DFT results

Compound  Symmetry  Case  Functional  Remark  Result  expt.
tetragonal Tl2ZnSiP4  I-42m  -  rev-vdW-DF2  -  hole mass (harmonic mean over directions) 0.072 m_e; shear modulus (Hill average) 33.40 GPa; Young's modulus (Hill average) 85.38 GPa; elastic constant C11 94.27 GPa; elastic constant C12 47.91 GPa  -
monoclinic In2Lu2Se5S  Cm  -  r²SCAN0  -  computed band gap 2.13 eV  -
rhombohedral Mg4Te7O  R3  -  HSE06  doubtful: it includes the strain energy of another functional's geometry  formation energy -0.78 eV/atom  -
tetragonal NiPd5  P4/mmm  -  PET-OMat-S (machine-learned potential)  -  lowest optical phonon at the zone centre (negative if imaginary) 72.05 cm⁻¹  -
LiNbOsPb  F-43m  -  MACE-MPA-0+D3(BJ) (machine-learned potential)  -  volume 16.2 Å³/atom  -
trigonal NbTaLi2O4  P-3m1  (2+2) SL  PBEsol  -  density 7.755 g/cm³; mean distance to the nearest neighbour 2.110 Å; lattice constant a 2.889 Å; lattice constant c 20.84 Å; mean distance from Nb to its 6 nearest neighbours 2.125 Å; mean distance from Ta to its 6 nearest neighbours 2.133 Å  -
hexagonal Al3Nb2Hf2  P6/mmm  constrained to the Hf2Zr2Al3 lattice  PBEsol  -  density of states within about 0.2 eV of the Fermi level 0.839 states/eV per atom  -
orthorhombic IrAgNiCo  Pmm2  uniaxially strained by +1% along [010], zero transverse strain  r2SCAN  without LO-TO splitting  highest zone-center phonon 234 cm-1  -
InGaTe3  Cmc21  +4.5% uniaxial strain along [100]  rVV10  -  volume 33.8 Å³/atom  -
tetragonal MoTaN  P4/nmm  -  PBEsol  -  resistivity times mean free path, ρλ (along c) 69.20 10⁻¹⁶ Ω m²  -
As2S2Se  Pnnm  -  PBEsol  -  bulk modulus 29 GPa  -
cubic ZnCdRbCsF6  F-43m  -  CAM-B3LYP  -  volume 16.1 Å³/atom  -
monoclinic Hf2ZrCaO7  C2  -  HSE06  -  volume 15.5 Å³/atom  -
monoclinic Ga3Ag2LiO6  C2/m  -  r²SCAN+D4  -  lowest optical phonon at the zone centre (negative if imaginary) 85.69 cm⁻¹; mean electronic relative permittivity 4.577; long-wavelength refractive index (mean over directions) 2.139  -
monoclinic Nb3TaS8  C2/m  -  vdW-DF3-opt2  -  formation energy -1.21 eV/atom  -
SrPdAl3  I4mm  -  r2SCAN  -  density of states within about 0.2 eV of the Fermi level 0.416 states/eV per atom; Drude plasma energy (mean over directions) 5.487 eV; Drude plasma energy (in the basal plane) 5.507 eV; Drude plasma energy (along c) 5.447 eV; resistivity times mean free path, ρλ (mean over directions) 12.97 10⁻¹⁶ Ω m²; resistivity times mean free path, ρλ (in the basal plane) 12.35 10⁻¹⁶ Ω m²  -
Ruddlesden–Popper Sr3Ti2O7  I4/mmm  -  PBEsol  -  static dielectric constant 130.7  static permittivity = 58 (ceramic, microwave frequency)
HfSeTe  P-3m1  -  r²SCAN+D3(BJ)  -  computed band gap 0.00 eV  -
Hf2SnS3Se3  P3m1  +1.5% biaxial strain in the (0001) plane  BEEF-vdW  -  volume 26.9 Å³/atom  -
monoclinic AlGa2InSb4  C2/m  -  PBEsol  -  bulk modulus 60 GPa  -
monoclinic Ni3CoLa4Ca2  Cm  +2% biaxial (001) strain at constant perpendicular cell length  r2SCAN  without LO-TO splitting  highest zone-center phonon 159 cm-1  -
Ba2Cu2HfSe5  C2/m  -  MACE-MPA-0 (machine-learned potential)  -  elastic Debye temperature 210.1 K  -
Al3InN2PAs  Pmm2  -  LDA  doubtful: it includes the strain energy of another functional's geometry  energy of mixing from In4N2PAs and Al4N2PAs in the Pmm2 structure -7.083 meV/atom  -
tetragonal WVNb  I4mm  constrained to the VCrW lattice  PBEsol  -  lowest optical phonon at the zone centre (negative if imaginary) 220.2 cm⁻¹  -
rhombohedral GaAlMg3Se6  R3m  -1.5% uniaxial strain parallel to [1-100]  HISS+SOC  -  computed band gap 0.68 eV  -
orthorhombic MgBaSe2  Cmcm  -  SevenNet-l3i5 (machine-learned potential)  -  volume 30.4 Å³/atom  -
monoclinic La3PSeS  C2  -  r2SCAN  -  density 5.665 g/cm³; mean distance to the nearest neighbour 2.967 Å; mean distance from Se to its 6 nearest neighbours 3.058 Å; mean distance from S to its 6 nearest neighbours 3.005 Å  -
Ca2LaY  P4mm  -  r2SCAN  -  density of states within about 0.2 eV of the Fermi level 1.366 states/eV per atom; mean Fermi velocity 1.694 10⁵ m/s; Drude plasma energy (mean over directions) 1.987 eV; Drude plasma energy (in the basal plane) 1.990 eV; Drude plasma energy (along c) 1.981 eV; resistivity times mean free path, ρλ (mean over directions) 26.10 10⁻¹⁶ Ω m²  -
tetragonal LaSi2NbO8  I-4  -  r2SCAN  -  hole mass (harmonic mean over directions) 1.208 m_e  -
Sn2SiS2Se4  P3m1  on the lattice of Sn2GeS2Se4  HISS  -  computed smallest direct gap 1.673 eV  -
fluorite-type LuH2  Fm-3m  -  r2SCAN  -  lattice constant a 4.993 Å; density 9.445 g/cm³; mean distance to the nearest neighbour 2.162 Å; shortest distance from Lu to its first shell of neighbours 2.162 Å; longest distance from Lu to its first shell of neighbours 2.162 Å  a = 5.032 Å (cubic fluorite, powder XRD), density = 9.22 g/cm³ (fluorite)
In2GeS  I-42d  -  PET-MAD-S 1.6 (machine-learned potential)  -  volume 27.6 Å³/atom  -